DFT results

Compound & Space group & System & Method & Remark & Result & expt. \\
\hline
ordered GaTe0.5S0.5 & P-3m1 & - & LDA & - & lowest zone-centre optic mode frequency (negative when imaginary) 22.56 1/cm & - \\
CaCo2Si2 & I4/mmm & +2.4% biaxial strain in the (001) plane & r²SCAN & - & relative change in the (001) interplanar spacing -1.738 % & - \\
AgCuCdSnSeS3 & P1 & -3% biaxial strain in the (010) plane & LDA & doubtful: the gap is so narrow that the bands may be crossed or inverted & computed Eg (direct) 0.120 eV & - \\
ZnIn2 & I4/mcm & on the lattice of AgIn2 & r²SCAN & - & ρ0λ along c 8.553 10⁻¹⁶ Ω m² & - \\
Na3WO3F3 & R3 & - & HSE06 & - & formation energy -2.57 eV per atom & - \\
beta-gallium monosulfide & P63/mmc & -1.5% uniaxial strain along [0001] & r2SCAN50 & - & computed Eg (direct) 5.148 eV & unstrained GaS (P63/mmc): smallest direct gap 2.8 eV (298 K, approximate one-photon absorption edge) \\
CsCl-type PdIn & - & -1% biaxial strain in the (111) plane & r2SCAN+rVV10 & - & atomic volume 17.1 Å³ per atom & - \\
Ga (elemental gallium) & R-3m & - & r2SCAN+SOC & - & atomic volume 21.7 Å³ per atom & Ga (Cmcm): volume 18.68 Å³/atom (257 K, diffraction) \\
CsSnBr3 (caesium tin bromide) & I4/mcm & - & GGA-PBEsol & - & atomic volume 37.8 Å³ per atom & - \\
Ti5MoAu2 & P-4m2 & - & LDA & - & formation energy -0.39 eV per atom & - \\
ordered Ta0.25Nb0.75S2 & R3m & - & HSE06+D3(BJ) & - & atomic volume 18.2 Å³ per atom & - \\
TiTaCuC & R3m & on the lattice of TiTaAuC & GGA-PBEsol & doubtful: a control may not isolate what it is meant to, or may not be quite as described & electrical resistivity at 300 K 107.3 μΩ cm & - \\